compound  symmetry  system  expt.  method  remark  result
NaCl-type GaN  -  -  bulk modulus 208 GPa (rock salt, high-pressure phase, bulk sample, high-pressure X-ray diffraction)  vdW-DF2  -  bulk modulus B 140 GPa
cubic Mn  Im-3m, cubic  at a pressure of 6 GPa  Mn (I-43m) at ambient pressure: volume 12.20 Å³/atom (diffraction)  PBE  -  V/N 11 Å³ per atom
orthorhombic NbNH  Pmn2_1, orthorhombic  -  -  TPSS  -  DOS within ~0.2 eV of EF 0.711 states/eV per atom
hexagonal B3V3N8  P-6, hexagonal  -4.5% uniaxial deformation along [1-100]  -  r2SCAN  -  unit cell dimension c 2.888 angstrom; density 3.695 g/cm^3; average nearest-neighbor distance 1.621 angstrom; minimum distance from V to its nearest neighbors 1.736 angstrom; distance from V to its farthest first-shell neighbor 1.852 angstrom; strain averaged over the two transverse directions 1.587 %
orthorhombic Li2Sn2O5  Ccc2, orthorhombic  +1.5% uniaxial deformation along [010]  -  PBEsol  -  distance from Sn to its farthest first-shell neighbor 2.006 angstrom; strain averaged over the two transverse directions -0.698 %
hexagonal PdNi  P-6m2, hexagonal  under biaxial strain of +0.75% in the (10-10) plane  -  AM05  -  V/N 13 Å³ per atom
tetragonal Pb2HfNbO6  P4/mmm, tetragonal  +2.4% biaxial strain in (110), no Poisson relaxation  -  PET-OMAD-S (machine-learned potential)  -  E_strain 19.05 meV/atom; average in-plane stress (σxx + σyy)/2 (tensile > 0) 8.854 GPa
rock-salt SnTe  Fm-3m, cubic  -  volume 31.45 Å³/atom (diffraction)  MACE-MPA-0 (machine-learned potential)  -  V/N 33 Å³ per atom
orthorhombic MgPbZnS3  Imm2, orthorhombic  at a pressure of 4 GPa  -  PBE0@PBE  -  theoretical band gap 1.7 eV
orthorhombic InVSe4  Pmn2_1, orthorhombic  under biaxial strain of -1.6% in the (001) plane  -  PBE+D3(BJ)  -  E_strain 3.973 meV/atom; average in-plane stress (σxx + σyy)/2 (tensile > 0) -1.708 GPa
tetragonal NiCoRuAl3  P4mm, tetragonal  -  -  PBE  -  formation energy -0.6 eV per atom
CuPt-ordered In2PAs  -  under biaxial strain of +1.5% in the (10-10) plane  -  r2SCAN  -  E_strain 4.364 meV/atom; average in-plane stress (σxx + σyy)/2 (tensile > 0) 1.705 GPa
Zn2Al5  C2/m  +3% biaxial strain in the (001) plane, other dimensions held  -  PBE  doubtful  E_strain 13.73 meV/atom
cinnabar HgTe  -  at a pressure of 0.5 GPa  HgTe (cubic, F-43m) at ambient pressure: density 8.09 g/cm³  r2SCAN  -  lattice constant a 4.616 angstrom; unit cell dimension c 10.34 angstrom; density 8.573 g/cm^3; average nearest-neighbor distance 2.724 angstrom; smallest separation between any mercury atom and another atom 2.724 angstrom
tetragonal LaScPb  I4/mmm, tetragonal  -  -  r2SCAN  -  V/N 30 Å³ per atom
hexagonal MoCrS4  P-6m2, hexagonal  -  -  r2SCAN+rVV10  doubtful: the gap is so narrow that the bands may be inverted  hole conductivity effective mass (directional harmonic mean) 1.129 mₑ
sarcopside-type Ni3P2O8  P21/c  -  -  PBEsol  doubtful  electron effective mass m* 5.45 mₑ
cubic CsPbI3  -  -  -  TPSS  -  theoretical lowest direct bandgap 1.613 eV
cubic FePdAgIn  F-43m, cubic  -  -  PBEsol  -  net magnetization 0.8 μB/atom
CaMgCl4  C2/m  -  -  r2SCAN+D4  -  hole conductivity effective mass (directional harmonic mean) 1.298 mₑ
orthorhombic PbTiO3  Amm2, orthorhombic  -  -  SevenNet-l3i5+D3(BJ) (machine-learned potential)  -  total energy with respect to the Pm-3m structure -13.91 meV/atom
MoSi2-type Au2Al  -  -  -  EAM (force field)  without LO-TO splitting  highest optical phonon frequency at Γ 225 cm^-1
rhombohedral CaMn4O8  R-3m, rhombohedral  -  -  PBE  -  net magnetization 0.8 μB/atom
cubic CsCdBr3  Pm-3m, cubic  in the unit cell of CsPbBr3  unstrained CsCdBr3 (P63/mmc): shear modulus 7.7 GPa (G66, approximate)  LDA  -  modulus of rigidity (Hill average) 8.54 GPa; isotropic Young's modulus in the Voigt–Reuss–Hill (VRH) scheme 20.72 GPa; elastic stiffness constant C11 23.66 GPa; elastic stiffness constant C12 6.24 GPa; elastic stiffness constant C44 8.43 GPa; Poisson's ratio (Hill) 0.213
SrO  -  sheet  -  PBE  -  electron effective mass m* 0.82 mₑ
orthorhombic In2AlSb3  C222_1, orthorhombic  in the unit cell of Ga2AlSb3  -  HSE06@PBE  -  theoretical lowest direct bandgap 1.535 eV
hexagonal HfN  P6_3/mmc, hexagonal  -  -  LAK  -  DOS within ~0.2 eV of EF 0.245 states/eV per atom; mean Fermi velocity ⟨vF⟩ 5.224 10⁵ m/s
tetragonal Ti2Co3Al3  P-4m2, tetragonal  under biaxial strain of +0.75% in the (001) plane  -  EAM (force field)  doubtful: it relaxed to a cell whose proportions differ from the given one's by over 8%  E_strain 0.581 meV/atom; average in-plane stress (σxx + σyy)/2 (tensile > 0) 0.828 GPa
cubic GeFe2O4  Fd-3m, cubic  +1.6% uniaxial deformation along [111]  GeFe2O4 (Fd-3m): ordered moment 3 μB (for Fe, give or take 0.1, in a non-coplanar order with six propagation vectors, by neutron diffraction, on a single crystal)  PBE  -  DOS within ~0.4 eV of EF 0.486 states/eV per atom; spin polarisation of the electronic states near the Fermi level -98.89 %; maximum local spin moment 3.603 μB; E_strain 0.892 meV/atom; uniaxial stress (tension positive) 1.827 GPa
monoclinic PtPdAu2  P2/m, monoclinic  +1.5% uniaxial deformation along [001]  -  EAM (force field)  -  E_strain 0.960 meV/atom; uniaxial stress (tension positive) 1.278 GPa
monoclinic Hf4Ti2C3N3  Pm, monoclinic  +2.25% [001]/[010] shear strain  -  PET-OMAD-S (machine-learned potential)  -  E_strain 3.351 meV/atom; shearing stress (τ) 4.265 GPa
monoclinic Sr4SbNbS8  C2/m, monoclinic  -  -  PET-OMat-S (machine-learned potential)  -  lowest q = 0 optical phonon frequency ν_opt (minus sign if imaginary) -154.8 cm^-1